Computed values

PET-MAD-S 1.6 (machine-learned potential) predicts that BiF6Zn (#148) (+2.4% uniaxial strain along [0001]) (remark: doubtful: it relaxed to a cell whose proportions differ from the given one's by over 8%) has a strain energy per atom of 1.242 meV/atom and a σ (uniaxial, tension positive) of 1.140 GPa. PBEsol0 gives BaO3Ti (#20) (+1.5% uniaxial strain along [001], other dimensions held) a theoretical minimum vertical band gap of 4.441 eV. As measured, unstrained BaO3Ti (tetragonal, P4mm) has a smallest direct gap of 3.05 eV (single crystal, 298 K, from k^2 extrapolation, optical absorption edge). PBEsol predicts that C5Ge3Si7Sn (#6) (+0.75% biaxial strain in the (010) plane) has a longest Ge–X distance (X = first-shell neighbor) of 2.629 Å and a perpendicular strain ε⊥ along the (010) normal of -0.328 %. r²SCAN gives ordered GeS0.5Te0.5 (#8) (+1% biaxial strain in the (001) plane) an atomic volume of 25 Å3/atom. r²SCAN predicts that Si7C (Cm) has a N(E) within ~0.2 eV of EF of 0.067 states/eV per atom. PBE gives Li2NbO6Ta (#148) (+3% biaxial strain in the (0001) plane) a strain energy per atom of 13.31 meV/atom and an average in-plane normal stress (+ tensile, − compressive) of 6.564 GPa. r2SCAN+D3(BJ) predicts that HfPtS4 (#10) has a theoretical minimum vertical band gap of 1.212 eV. PBE predicts that CsCu2Hf2N4Rb (#121) (+1.5% biaxial strain in the (001) plane) has a perpendicular strain ε⊥ along the (001) normal of -0.629 %. r2SCAN+rVV10 gives alpha-GaAsO4 (P3121) an atomic volume of 13 Å3/atom. When GaAsO4 (P3121) is measured, the volume is 13.61 Å³/atom (173 K, diffraction). PBE predicts that 3R-AgCrO2 (remark: not the ground state) has a theoretical bandgap of 0.4 eV. When it is measured, the band gap is 1.68 eV. PBE+D3(BJ) predicts that ordered VS1.5Se0.5 (#187) (-1.5% biaxial strain in the (0001) plane) has a perpendicular strain ε⊥ along the (0001) normal of 0.989 %. r2SCAN+rVV10 predicts that TiPtSi (Pnma) has an atomic volume of 15 Å3/atom. PBE+D3(BJ) predicts that ScPSe2Te2 (P-6m2) has a N(E) within ~0.2 eV of EF of 0.648 states/eV per atom. PBE+U gives AgLa4MnO8 (#65) an E_f of -3.0 eV/atom. PBEsol predicts that HgSn3 (#194) has an atomic volume of 26 Å3/atom. PBE+D3(BJ) gives SSeW (#164) an atomic volume of 19 Å3/atom. PET-OMAD-S (machine-learned potential) gives C2TaV (#166) (+1% biaxial strain in the (10-10) plane) an atomic volume of 10 Å3/atom. LDA predicts that C8HfSi7 (#156) has a conduction-band effective mass of 1.07 mₑ. r²SCAN gives CuPt-ordered In0.5Ga0.5P a conduction-band effective mass of 0.11 mₑ. In the lab, In0.5Ga0.5P (partially ordered, R3m) shows an electron mass of 0.08 m_e (film, from linear shift of interface free-electron to acceptor line in GaAs/In0.5Ga0.5P heterostructure, magneto-photoluminescence). PBE gives cubic O3RuSr (#221) (remark: not the ground state) an atomic volume of 13 Å3/atom. When O3RuSr (Pnma) is measured, the volume is 12.08 Å³/atom (diffraction). PBE gives a sheet of SnSe (on the lattice of GeSe) an electron affinity of 3.3 eV. CHGNet 0.3.0 (machine-learned potential) predicts that a nanosheet of MoSSe has a lowest optical-branch frequency at the BZ center (negative for an imaginary mode) of 113.6 cm⁻¹. rev-vdW-DF2 predicts that W2TiSnS8 (P-6m2) has a crystallographic density Dx of 5.689 g/cc, a mean NN distance of 2.466 Å, an a of 3.312 Å, a cell length c of 24.30 Å and a mean distance between the titanium site and the 6 closest atoms of 2.436 Å. PBEsol predicts that PbZnSSe (R3m) has a conduction-band effective mass of 0.46 mₑ. MACE-MPA-0 (machine-learned potential) gives L12 LaSn3 (Pm-3m) a Hill-averaged shear modulus GH of 22.67 GPa, an isotropic Young's modulus in the Voigt–Reuss–Hill (VRH) scheme of 59.32 GPa, a single-crystal elastic constant C11 of 71.29 GPa, a single-crystal elastic constant C12 of 41.82 GPa, a single-crystal elastic constant C44 of 30.26 GPa and a polycrystalline Poisson's ratio ν (Hill average) of 0.308. In the lab, it shows a Young's modulus of 64 GPa (nanoindentation), a C11 of 70.5 GPa (295 K, inelastic neutron scattering), a C12 of 42 GPa (295 K, inelastic neutron scattering) and a C44 of 33.5 GPa (295 K, inelastic neutron scattering). PBEsol gives MgO6SrTi2 (#107) (remark: doubtful) a hole effective mass mh* harmonically averaged over directions of 1.418 mₑ. PBEsol predicts that MgCd2ZnSe4 (Pm) has an E − E(Amm2 ordering) of 4.668 meV/atom. r²SCAN gives Cd4SeTe3 (R3m) an atomic volume of 34 Å3/atom. PET-OMat-S (machine-learned potential) predicts that ordered Sn0.125Ge0.125Si0.75 (#1) (P1 order with 67% unlike pairs) has an E − E(Cm ordering) of -1.011 meV/atom. PBE0@PBE gives GeMg2N4Si (#4) (-0.5% biaxial strain in the (010) plane) a theoretical bandgap of 5.6 eV. LAK gives HfO8Sn2Zr (#115) (remark: doubtful: it includes the strain energy of another functional's geometry) an E_f of -2.9 eV/atom. r²SCAN predicts that Co3Pd (#187) has a magnetic moment of 1.5 μB/atom.